Calculated properties

We ran GGA-PBEsol on orthorhombic Cu4P2O9 [Pnma] (lattice fixed to that of Ni4P2O9) and found that its magnetic moment is 0.13 μB/atom.
When hexagonal UPdZn [P-62m] is calculated with optB88-vdW+SOC (remark: not the ground state), the magnetic moment is 0.65 μB/atom.
We ran SOGGA on orthorhombic Li4FeAs2 [Immm] and found that its magnetic moment is 0.40 μB/atom.
As measured, Fe3Sn (P63/mmc) has a net moment of 1.7 μB/atom (at 2 K, by SQUID magnetometry, on a single crystal). We ran MS-PBEl on hexagonal Fe3Sn and found that its magnetic moment is 1.88 μB/atom.